Crystal	Space group	System	Method	Remark	Result	experimental value
tetragonal RbInS₂	I4̄2d	-	DFT-r2SCAN	-	density 3.60 g/cm³	-
tetragonal BaPbF₄	P4/mmm	-	r2SCAN+rVV10	-	density 6.38 g/cm³; energy above competing phases 14 meV/atom; cohesive energy 4.87 eV/atom	-
ScMnPd2	P42/mmc	-	DFT-r2SCAN	-	largest atomic moment 4.24 μB; magnetisation 0.00 T; size of the spin polarisation at Fermi level 0.0 %; lead of parallel spins over the best other order -11 meV per magnetic atom	-
cubic antiperovskite Ca₃BiN	-	-	DFT-HSE06	-	net magnetic moment 0.00 μB/atom	-
La2Ni6Zn11	R-3m	-	DFT-r2SCAN	-	net magnetic moment 0.05 μB/atom	-
cubic HfNi₅	F4̄3m	-	DFT-r2SCAN	-	volume 12.1 Å³/atom	-
cubic LuIr₃	Pm3̄m	-	DFT-r2SCAN	-	bulk modulus 246 GPa	-
Ca2Cu3O5	Cmmm	-	DFT-r2SCAN	-	largest atomic moment 0.51 μB; magnetisation 0.00 T; lead of parallel spins over the best other order -78 meV per magnetic atom	-
Rb2YBrF4	P4/mmm	-	DFT-r2SCAN	-	electronic permittivity by r2SCAN 2.48	-
cubic Tm₂CdS₄	Fd3̄m	-	GW (G0W0@r2SCAN)	4f levels left out	calculated band gap 2.79 eV	optical gap = 2.4 eV (spinel, approximate, optical absorption)
hexagonal CsVF₃	P6₃/mmc	transition: Néel	r2SCAN linear response	-	Curie-Weiss temperature by linear response -475 K; magnon bandwidth by linear response 112 meV; magnon speed by linear response 46.4 km/s	-
trigonal LaCoNi₄H₆	P3m1	-	DFT-r2SCAN	-	net magnetic moment 0.00 μB/atom	-
monoclinic La₃Os₂O₁₀	C2/m	-	DFT-r2SCAN	-	density 8.04 g/cm³; energy above competing phases -32 meV/atom; cohesive energy 6.30 eV/atom; states at Fermi level 0.24 per eV per atom	-
Ta8W2Al5	Cmmm	-	DFT-PBE	-	volume 16.8 Å³/atom	-
tetragonal ThSeS	P4/nmm	-	r2SCAN+rVV10	-	density 7.85 g/cm³; cohesive energy 6.21 eV/atom	-
SrY2BeO5	I4/mcm	-	DFT-r2SCAN	-	net magnetic moment 0.00 μB/atom	-
alpha-zinc diphosphide	-	-	DFT-HSE06	-	calculated band gap 2.19 eV	band gap = 2.22 eV (4.2 K, indirect absorption edge)
Gd6C3Cl5	C2/m	-	DFT-PBE	-	largest atomic moment 6.94 μB; magnetisation 0.00 T; size of the spin polarisation at Fermi level 0.0 %; lead of parallel spins over the best other order -1 meV per magnetic atom	-
cubic Cs₂LaCuBr₆	Fm3̄m	-	DFT-HSE06	-	formation energy -1.76 eV/atom	-
NaScTiF6	P-31c	-	DFT-r2SCAN	the magnetic order is undecided	net magnetic moment 0.22 μB/atom	-
orthorhombic Mg₅Ni₂O₈	Immm	-	r2SCAN+U	-	density 4.23 g/cm³; energy above competing phases -5 meV/atom	-
monoclinic MnCr₄VS₈	P2/m	-	DFT-HSE06	-	calculated band gap 2.10 eV	-
MnAu4	Pnma	-	DFT-PBE	-	net magnetic moment 0.84 μB/atom	MnAu4 (tetragonal Ni4Mo-type, I4/m): saturation moment per atom = 0.82 μB (4 K, SQUID magnetometry)
orthorhombic tellurium(IV) oxide	Fdd2	-	diffusion Monte Carlo on cohesion (with LDA's fixed nodes)	-	cohesive energy by diffusion Monte Carlo 3.47 eV per atom	TeO2 (P41212): cohesive energy = 3.57 eV per atom (heats of formation)
monoclinic LiCuVF₇	C2	-	r2SCAN+U	-	energy above competing phases 17 meV/atom	-
tetragonal Ba₃Ru₂As₂F₄	I4/mmm	-	DFT-r2SCAN	-	formation energy -2.66 eV/atom	-
orthorhombic Rb₂CuTaS₄	Fddd	-	DFT-HSE06	-	calculated band gap 3.43 eV	-
monoclinic Pb₂YSbO₆	C2/c	-	DFT-r2SCAN	-	bulk modulus 118 GPa	-
As2O3	Ima2	-	DFT-PBE	-	density 4.67 g/cm³; energy above competing phases 260 meV/atom; cohesive energy 4.00 eV/atom	As2O3 (phase not stated): density = 3870 kg/m³, cohesive energy = 4.16 eV per atom (heats of formation)
KCu6Sn2	P4/mmm	-	DFT-r2SCAN	-	formation energy 0.01 eV/atom	-
tetragonal CsNaCdTe₂	I4̄m2	-	DFT-HSE06	-	calculated least direct gap 1.99 eV	-
orthorhombic Na₂Ti₂TeO₈	Pnnm	-	r2SCAN+rVV10	-	density 3.99 g/cm³; energy above competing phases 31 meV/atom; cohesive energy 5.30 eV/atom	-